DFT results

* orthorhombic Li2MgBr4 (lithium magnesium bromide) [Cmmm], +0.75% [100]/[001] shear strain: HSE06 hybrid DFT (remark: without LO-TO splitting) highest phonon wavenumber at q = 0 (without LO–TO splitting) 334 1/cm
* Li3Sb [Fm-3m], +2.4% shear strain between [110] and [001]: SevenNet-0 (machine-learned potential) (remark: without LO-TO splitting) highest phonon wavenumber at q = 0 (without LO–TO splitting) 304 1/cm
* cubic Y-Co-Ga compound YCo4Ga [F-43m], [001] axis strained uniaxially by -3%: DFT (PBEsol) (remark: without LO-TO splitting) highest phonon wavenumber at q = 0 (without LO–TO splitting) 324 1/cm
* monoclinic ZnMoO4 (zinc molybdenum oxide) [P2/c], biaxially strained by -1.5% in the (100) plane: r2SCAN meta-GGA (remark: without LO-TO splitting) highest phonon wavenumber at q = 0 (without LO–TO splitting) 883 1/cm; vs experimental value: unstrained ZnMoO4 (P2/c): highest zone-centre phonon 878 cm⁻¹ (powder, FT-Raman)
* trigonal NaGeO6I [P312], biaxially strained by -3% in the (0001) plane: AM05 (remark: without LO-TO splitting) highest phonon wavenumber at q = 0 (without LO–TO splitting) 717 1/cm
* rhombohedral Hg4BeS3Te2 [R3m]: DFT (PBEsol) (remark: without LO-TO splitting) highest phonon wavenumber at q = 0 (without LO–TO splitting) 456 1/cm
* Rb2CsIrO6 [Fm-3m]: DFT (PBEsol) (remark: without LO-TO splitting) highest phonon wavenumber at q = 0 (without LO–TO splitting) 786 1/cm
* monoclinic LaNa2SbTe4 [P2/m]: PET-OMat-S (machine-learned potential) (remark: without LO-TO splitting) highest phonon wavenumber at q = 0 (without LO–TO splitting) 155 1/cm